First-principles data

[r2SCAN meta-GGA] Ag2BeGa2O5 (R3m), elements: metals: energy of the cheapest swap of two unlike atoms = 0.91 eV
[DFT (PBEsol)] Ti₃Au₂C₂ (No. 166): bulk modulus = 186 GPa
[r2SCAN+rVV10] K₄AgBiTe (No. 160): net moment = 0.00 μB/atom
[HSE06+D3] Ge₂P₂Se₆ (No. 148): theoretical band gap = 1.53 eV
[HSE06 hybrid DFT] K₂PdAs₂S₅ (No. 63): theoretical band gap = 1.94 eV
[r2SCAN+U] KMoO₂ (No. 166), neutral missing molybdenum atom (v_{Mo}), Mo-rich: defect formation energy = 2.33 eV
[r2SCAN meta-GGA] TiTc₂Al(100) slab (No. 225): surface energy = 2.26 J/m2
[r2SCAN+U] Ni(NO3)2 (Pa-3): energy of formation = -0.60 eV/atom; vs experiment: Ni(NO3)2 (phase not stated): formation enthalpy -428 kJ/mol, or -0.493 eV/atom
[r2SCAN meta-GGA] Ca₄H₅(NH)(NH₂) (No. 8): density = 1.97 g/cm³, cohesive energy = 3.29 eV/atom
[r2SCAN+rVV10] SrDy₃Si₄ (No. 31): density = 6.33 g/cm³, energy above competing phases = 38 meV/atom, states at Fermi level = 0.44 per eV per atom
[r2SCAN meta-GGA] PtCd (No. 123): shear modulus = 53 GPa, Young's modulus = 144 GPa
[r2SCAN+U] FeInGaO₄ (No. 10): largest atomic moment = 3.35 μB, magnetisation = 0.00 T, lead of parallel spins over the best other order = -42 meV per magnetic atom
[HSEsol] calcite-type AlBO₃: theoretical least direct gap = 8.02 eV, density = 3.68 g/cm³, energy above competing phases = 6 meV/atom
[r2SCAN+rVV10] TlCu₃S₂(0001) slab (No. 164), another cut (remark: may be polar): surface energy = 0.57 J/m2
[r2SCAN meta-GGA] Cu₂Ge₂Te₃ (No. 166): density = 6.65 g/cm³, energy above competing phases = 138 meV/atom, cohesive energy = 3.17 eV/atom
[r2SCAN meta-GGA] LiTa₃Ru₄(112) slab (No. 139): surface energy = 2.92 J/m2
[r2SCAN meta-GGA] LiTl₈YCu₆F₂₄ (No. 200): density = 7.31 g/cm³, energy above competing phases = 18 meV/atom, cohesive energy = 3.88 eV/atom
[r2SCAN, with faces that a learned potential relaxed and DFT didn't] h-MnInO₃ (No. 185): formation energy of a 5 nm particle, from slabs that a learned potential relaxed and DFT didn't = -1.846 eV per atom
[r2SCAN meta-GGA] Hf5Sn4 (P63/mcm): volume = 21.6 Å³/atom
[r2SCAN meta-GGA] Pb₃Th₂Zr₄N₄ (No. 194), no spin: density = 10.22 g/cm³, cohesive energy = 5.96 eV/atom, states at Fermi level = 0.513 per eV per atom
[r2SCAN meta-GGA] RbGa₄O(OH)₃F₈(211) slab (No. 1): surface energy = 0.47 J/m2
[derived from HSE06, and from the study of doping limits (r2SCAN, against HSE06's band edges)] B6O (R-3m): span between the two doping limits = 5.12 eV
[r2SCAN meta-GGA] Na₃Y₇Ge₂S₈(210) slab (No. 1) (remark: may be polar): surface energy = 0.63 J/m2
[r2SCAN meta-GGA] Ca₈Y₄Cu₃O₆N₆ (No. 71): energy of formation = -2.09 eV/atom
[r2SCAN meta-GGA] Co₈Al (No. 139): shear modulus = 92 GPa, Young's modulus = 239 GPa
[r2SCAN meta-GGA] Cs₄NaSnWO₃F₉(001) slab (No. 11): surface energy = 0.12 J/m2
[r2SCAN meta-GGA] K₆Ir₂O₉ (No. 14): shear modulus = 17 GPa, Young's modulus = 43 GPa
[HSE06 hybrid DFT] Sn₂OF₂ (No. 12): theoretical least direct gap = 3.28 eV, theoretical band gap with spin-orbit coupling = 3.11 eV
[r2SCAN+rVV10] ordered Mg₀.₅Zn₀.₅Se(010) slab (No. 33): surface energy = 0.54 J/m2
[r2SCAN meta-GGA] ReRuB₃ (No. 186): volume = 9.5 Å³/atom
[HSE06+D3] Bi3B5O12 (Pnma): volume = 11.5 Å³/atom; vs experiment: volume 11.72 Å³/atom (diffraction)
[r2SCAN meta-GGA] CoGe (No. 189): density = 8.10 g/cm³, cohesive energy = 4.36 eV/atom, states at Fermi level = 0.272 per eV per atom; vs experiment: CoGe (Ni3Sn4 type, C2/m): density 8.24 g/cm³ (pycnometric)